First-principles data

formula & space group & case & method & remark & result & experimental value \\
\hline
orthorhombic ruthenium diboride & - & +0.5% isotropic strain within the (100) plane & HISS & without LO-TO splitting & highest phonon wavenumber at q = 0 (without LO–TO splitting) 874 cm⁻¹ & - \\
Be1 Br3 I1 Zn1 & P1 & - & rVV10 & - & CBM effective mass 0.38 m₀ & - \\
Si1 Ti6 Zn1 & Pm-3 & - & HSE06 & - & calculated energy gap 0.00 eV & - \\
Br2 I1 In1 & C2/m & - & rVV10 & - & VRH shear modulus G 5.28 GPa; Hill Young's modulus EH 14.12 GPa; isotropic Poisson ratio (VRH) 0.339; longitudinal wave speed cL in a polycrystal 2.156 km/s; isotropic aggregate VS 1.065 km/s & - \\
Al1 Ga1 In2 Sb4 & Amm2 & - & r2SCAN+D3(BJ)-ATM & - & hole effective mass (harmonic mean over directions) 0.068 m₀; formation energy referenced to the Amm2 phases of In3AlSb4 and Ga3AlSb4 6.665 meV/atom & - \\
C2 Si1 Zr1 & P3m1 & +1.2% isotropic strain within the (0001) plane & QSGW & - & calculated energy gap 1.50 eV & - \\
Bi1 O2 Y2 & I4/mmm & - & r2SCAN+SOC & - & density of states within about 0.2 eV of the Fermi energy 0.126 states/eV per atom & - \\
Ca1 N2 Zr1 & R-3m & - & r²SCAN & - & VRH shear modulus G 133.6 GPa; Hill Young's modulus EH 319.8 GPa; stiffness matrix element C11 381.6 GPa; stiffness matrix element C12 90.45 GPa; stiffness matrix element C13 72.89 GPa & - \\
Ba1 Fe1 Mn1 P2 & I-4m2 & - & PBEsol & - & volume 17.5 Å^3/atom & - \\
chromium silicon telluride (CrSiTe3) & R-3 & +2.4% [1-100] uniaxial strain, lateral dimensions fixed & HISS & - & calculated energy gap 0.94 eV & unstrained CrSiTe3 (layered rhombohedral R-3): band gap = 0.4 eV (single crystal, 300 K, UV-visible absorption) \\
Hf1 O1 Ti2 & Cmmm & - & r²SCAN & - & formation energy per atom -1.56 eV atom⁻¹ & - \\
YScIn2N4 & R-3m & +0.8% uniaxial strain along [0001] & PBEsol & - & strain energy 0.654 meV/atom; uniaxial stress (tension positive) 2.300 GPa & - \\
CuAu2Zn & P4mm & - & r2SCAN-L & doubtful: it includes the strain energy of another functional's geometry & formation energy per atom -0.08 eV atom⁻¹ & - \\
Au1 In2 Pt1 Ti2 & P-6m2 & - & vdW-DF & - & density of states within about 0.2 eV of the Fermi energy 0.926 states/eV per atom & - \\
B1 N4 P1 Si1 & R3 & +3% isotropic strain within the (10-10) plane & optPBE-vdW & - & volume 12.5 Å^3/atom & - \\
Ag3 Ni5 & Cmmm & same cell size and shape as Pd5Ag3 & WC & doubtful & density of states within about 0.2 eV of the Fermi energy 1.660 states/eV per atom & - \\
Al1 F1 K2 O2 & P-3m1 & - & r²SCAN & - & CBM effective mass 0.46 m₀ & - \\
Cs2O8IBr & I-4m2 & +1.5% biaxial strain in the (001) plane, other dimensions held & r²SCAN & - & minimum optical phonon frequency ω_min at the Γ point (imaginary modes negative) -37.52 cm⁻¹; mean high-frequency relative permittivity 2.404; polarization-averaged long-wavelength refractive index 1.550; birefringence Δn (ne − no) -0.005 & - \\
As1 B5 N4 & I-4 & - & HSE06 & - & calculated energy gap 4.20 eV & - \\
vanadium monoselenide (VSe) & P63/mmc & -2.4% isotropic strain within the (0001) plane & MACE-MPA-0 (machine-learned potential) & not the ground state & strain energy 5.538 meV/atom; average in-plane stress (tensile positive) -2.022 GPa & - \\
La3Al4Ge2 & P-62m & - & PBEsol & doubtful & electrical resistivity at 300 K 58.3 μΩ·cm & - \\
B2 Ba2 Ca1 S2 Se4 & P-1 & - & TASK & - & calculated energy gap 2.97 eV & - \\
LaYAuGe & Amm2 & - & r²SCAN & - & formation energy per atom -0.94 eV atom⁻¹ & - \\
GeSi10C & P3m1 & -1% biaxial strain in the (0001) plane & SOGGA & - & strain energy 2.530 meV/atom; average in-plane stress (tensile positive) -2.180 GPa & - \\
Ca2 O1 Te1 & P4/nmm & - & MS-B86bl & - & calculated energy gap 2.28 eV & - \\
Cl2 Te2 Zn3 & I213 & - & HSE06 & - & formation energy per atom -0.74 eV atom⁻¹ & - \\
Al8 Cu1 Ir3 & P422 & - & LDA & - & calculated energy gap 0.00 eV & - \\
Cu2ZnSiS2Se2 & Fmm2 & -2% biaxial strain in the (001) plane & BLYP & - & volume 21.0 Å^3/atom & - \\
GeF4 & I-43m & at 1 GPa & HSE06+D3 & - & volume 15.0 Å^3/atom & GeF4 (I-43m) at ambient pressure: volume = 16.50 Å³/atom (diffraction) \\
lead sulfide (PbS) & P21/m & pressure: 3 GPa & r²SCAN & - & volume 27.3 Å^3/atom & PbS (Fm-3m) at ambient pressure: volume = 25.91 Å³/atom (150 K, diffraction) \\
KBrCl2 & R-3m & - & PBEsol0 & - & volume 39.3 Å^3/atom & - \\
Mg2HgZnSe4 & I-42m & - & PBEsol & - & hole effective mass (harmonic mean over directions) 0.279 m₀; VRH shear modulus G 17.18 GPa; Hill Young's modulus EH 46.44 GPa; stiffness matrix element C11 66.38 GPa; stiffness matrix element C12 46.44 GPa & - \\